Benchmark for Ca2(PO4)Cl (Pbcm)

Volume: calculated: DFT (r2SCAN) 14.52 Å³/atom | experiment: 14.60 Å³/atom (diffraction)